Crystal, Space group, Case, Method, Remark, Volume [Å³ per atom], measured
Pd₄Fe₅Cr, Cmmm, -, DFT (PBEsol), doubtful, 12.6, -
PbSi₃Ge₄, R3m, -, DFT (PBEsol), -, 23.5, -
In, I4/mmm, -, PET-OMat-S (machine-learned potential), -, 27.5, volume = 25.49 Å³/atom (diffraction)
TeSe₂, C2, -, rev-vdW-DF2, -, 27.9, -
YRh2Zn3, P6/mmm, -, DFT (LDA), -, 15.8, -
Ga₃P₂As, C2/m, -, PET-OMAD-S (machine-learned potential), -, 21.1, -
Al₄Se₃S, Cm, -, rVV10, -, 24.8, -
Ga₅IrTi, P4/mmm, -, PET-OMat-S (machine-learned potential), -, 16.7, -
CsBrCl₂, R3̄m, -, DFT (LDA), -, 29.1, -
Zn₂Cd₃Se₃STe, Cm, [010] axis strained uniaxially by +1%, CHGNet 0.3.0+D3(BJ) (machine-learned potential), -, 26.3, -
KClF, I4/mmm, -, BLYP, -, 24.1, -
GaKGeSe₂S₂, C2, -, PBEsol+D3(BJ), -, 25.8, -
ZnS, P3m1, +1% biaxial strain in the (10-10) plane, Stillinger-Weber (force field), -, 19.9, "unstrained ZnS (16-layer polytype, P63mc): volume = 19.78 Å³/atom (diffraction)"
Ag₂BaSiS₂Te₂, C2, -, r2SCAN+SOC, -, 27.7, -
SnTaBa₂O₆, P4/mmm, P = 4 GPa, DFT (PBEsol), -, 13.9, -
MoMgN₂, P6₃/mmc, [0001] axis strained uniaxially by -1%, PET-OMAD-S (machine-learned potential), -, 9.5, "unstrained MoMgN2 (P63/mmc): volume = 9.68 Å³/atom (298 K, diffraction)"
Au₂Mn, I4/mmm, -, hybrid DFT (HSE06), -, 17.1, -
Ti₃Si₄C₇, R3m, +1% (101̄0) biaxial strain, hybrid DFT (HSE06), -, 11.6, -
A15 IrV₃, Pm3̄n, -, DFT (r2SCAN), -, 13.4, volume = 13.70 Å³/atom (diffraction)
Co3Ni, Pm-3m, at 1.5 GPa, DFT (LDA), -, 10.0, -
Pd8TeS, P-4, -, hybrid DFT (HSE06), -, 15.9, -
GeC, P4₂/mnm, -, DFT (PBEsol), -, 12.5, -
Na₃F₂Cl, P3̄m1, -, PET-MAD-S 1.6 (machine-learned potential), -, 15.1, -
CdMg₂N₂, I4/mmm, -, PBEsol+D3(BJ), -, 12.4, -
CrHfSi₂C₄, P3m1, -, HISS, -, 11.8, -
CsCu3SSe, P3m1, -, HSE03, -, 30.1, -
Hg₂Cd₃Se₂Te₃, R3m, -, BEEF-vdW, -, 34.9, -
NbNaK₂O₄, I4̄, -, DFT (PBEsol), -, 18.9, -
Zn₂MgSTe₂, Imm2, -, PET-MAD-S 1.6 (machine-learned potential), -, 26.7, -
ZnCdMgO₃, P3m1, P = 10 GPa, DFT (PBEsol), -, 12.3, -
HfSrBaS₄, P2₁/m, -, DFT (r2SCAN), -, 29.3, -
WTiN₂, I4₁/amd, -, DFT (PBEsol), -, 9.6, -